Crystal, Symmetry, Case, Theory, Remark, Result, measured
BaPbSn2O6, P4/mmm, -, PW91, -, electron band mass 0.21 m_e, -
Co4Ni3Cu, Pmmm, at p = 6 GPa, DFT-PBE, -, "near-Fermi-level density of states (DOS, window half-width ≈ 0.2 eV) 1.153 states/eV per atom; near-E_F spin polarization -73.05 %; maximum local spin moment 1.749 Bohr magnetons", -
HfSn3O8, Pmm2, -, DFT-PBE, -, V/N 11.8 A^3/atom, -
Sr2HfPbO6, Fm-3m, -, DFT (LDA), -, lowest optical-branch frequency at the BZ center (negative for an imaginary mode) -199.6 cm⁻¹, -
GeSi5N8, Pm, -3% biaxial strain parallel to (001), HSE06@PBE, -, theoretical min. direct gap 5.698 eV, -
Pb2TiNbO6, Pmm2, -, DFT-PBEsol, -, "near-Fermi-level density of states (DOS, window half-width ≈ 0.2 eV) 0.241 states/eV per atom", -
In2S3, R-3c, -, BLYP, -, lowest optical-branch frequency at the BZ center (negative for an imaginary mode) 48.64 cm⁻¹, -
KBiZr2O6, Pmm2, -, rev-vdW-DF2, doubtful, orientationally averaged effective hole mass (harmonic average) 1.831 m_e, -
RuPdZnPb, P4mm, -1.6% biaxial strain parallel to (001), DFT-PBEsol, -, lowest optical-branch frequency at the BZ center (negative for an imaginary mode) 88.10 cm⁻¹, -
Fe3Ge, Pm-3m, -, DFT-PBE, doubtful, "near-Fermi-level density of states (DOS, window half-width ≈ 0.2 eV) 0.780 states/eV per atom; near-E_F spin polarization -20.11 %", -
ε-Ag3Sn, Pmmn, +1.6% biaxial strain parallel to (010), CHGNet 0.3.0 (machine-learned potential), -, V/N 19.7 A^3/atom, unstrained Ag3Sn (Pmmn): volume 18.49 Å³/atom (diffraction)
selenium tetrabromide, P2_12_12_1, -, PBE+D3(BJ), -, electron band mass 0.77 m_e, -